Calculated properties

MACE-MPA-0 (machine-learned potential) gives Cu3N (Pm-3m) (+2.4% biaxial strain in the (110) plane) a lowest optical phonon at the zone centre (negative if imaginary) of 83.35 cm⁻¹. rigid-ion Morse (force field) gives Ca2 O3 Zn1 (Immm) a volume of 12.2 Å³ per atom. AM05 predicts that Au1 La2 Sb1 (P4/mmm) has a lowest optical phonon at the zone centre (negative if imaginary) of 30.23 cm⁻¹. DFT-HSE06 gives Ca1 P2 Rh1 Ru1 (I-4m2) (at the lattice parameters of SrRuRhP₂) a calculated band gap of 0.00 eV. DFT-HSE06 gives RbInO2 (R-3m) (on the lattice of KInO2) a calculated band gap of 4.01 eV. HSE12s gives Zn7Se4S2Te (Cm) a calculated band gap of 1.98 eV. DFT-r2SCAN predicts that N2 Te1 Zr2 (P6₃/mmc) ((0001) biaxial strain, ε∥ = +2%, ε⊥ = 0) has a lowest optical phonon at the zone centre (negative if imaginary) of 63.33 cm⁻¹. DFT-PBEsol gives W3MoAl2C2 (P3m1) (on the lattice of Nb3MoAl2C2) a resistivity at 300 K of 44.3 μΩ cm. r2SCAN+D3(BJ) predicts that Br5 Ca2 Cd1 I1 (Cm) has a hole mass (harmonic mean over directions) of 0.798 m_e, a highest zone-centre vibration of the computed cell of 237.4 cm⁻¹ and an energy of mixing from Ca2CdI6 and Ca2CdBr6 in the C2/m structure of -5.405 meV/atom. SevenNet-0 (machine-learned potential) gives ZnYScAl (F-43m) a bulk modulus of 68 GPa. DFT-r2SCAN gives Ga1 Pd1 Sc1 (P-6m2) a density of states within about 0.2 eV of the Fermi level of 0.534 states/eV per atom, a mean Fermi velocity of 4.794 10⁵ m/s, a Drude plasma energy (mean over directions) of 4.697 eV, a Drude plasma energy (in the basal plane) of 4.300 eV, a Drude plasma energy (along c) of 5.404 eV and a resistivity times mean free path, ρλ (mean over directions) of 12.49 10⁻¹⁶ Ω m². DFT-PBEsol gives Rh1 Ru1 Ti2 (Fm-3m) a resistivity at 300 K of 33.8 μΩ cm. AM05 predicts that Be4 Cd1 S2 Se3 (Imm2) (remark: doubtful) has a hole mass (harmonic mean over directions) of 0.538 m_e. DFT-r2SCAN gives Sc2TaZn6 (P6/mmm) a formation energy of -0.27 eV per atom. PET-OMAD-S (machine-learned potential) predicts that La1 Mg4 Y1 (F-43m) (remark: without LO-TO splitting) has a highest zone-center phonon frequency of 299 cm⁻¹. Experimentally, LaIr2 (Fd-3m) has a volume of 18.92 Å³/atom (diffraction). optB88-vdW gives LaIr2 (Fd-3m) a volume of 19.4 Å³ per atom. DFT-PBEsol gives Cd1 Mg2 O4 Zn1 (P-4m2) (6 GPa) a lowest optical phonon at the zone centre (negative if imaginary) of 69.50 cm⁻¹, a mean lattice thermal conductivity at 300 K of 17.59 W/(m K), a lattice thermal conductivity across the c axis at 300 K of 22.65 W/(m K), a lattice thermal conductivity along the c axis at 300 K of 7.470 W/(m K) and a mean lattice thermal conductivity at 300 K with a single isotope of each element of 18.54 W/(m K). HSEsol predicts that Hg1 Mn1 O2 Se2 Sr2 (Cm) has a hole mass (harmonic mean over directions) of 0.437 m_e and a largest spin moment on one atom of 3.985 μB. Experimentally, Sb2Se3 (Pnma) has a band gap of 1.2 eV (300 K). HSE06+D3 predicts that orthorhombic Sb₂Se₃ (Pnma) has a calculated band gap of 1.42 eV. r2SCAN+D3(BJ) gives Hf1 S6 Sn1 Zr1 (Cm) (biaxial ε∥ = -1%, (001) plane) a lowest optical phonon at the zone centre (negative if imaginary) of 50.42 cm⁻¹. TASK predicts that Zn4S3Se (P3m1) has a calculated smallest direct gap of 3.259 eV. DFT (LDA) gives Cu3 Pt1 (I4/mmm) a density of states within about 0.2 eV of the Fermi level of 0.322 states/eV per atom and a mean Fermi velocity of 7.512 10⁵ m/s. r2SCAN+D3(BJ)-ATM gives S1 Se2 Zn3 (P3m1) a volume of 21.4 Å³ per atom. rVV10 predicts that Bi2Sb2SSeTe4 (Cm) (+1% uniaxial strain along [001]) (remark: without LO-TO splitting) has a highest zone-center phonon frequency of 192 cm⁻¹.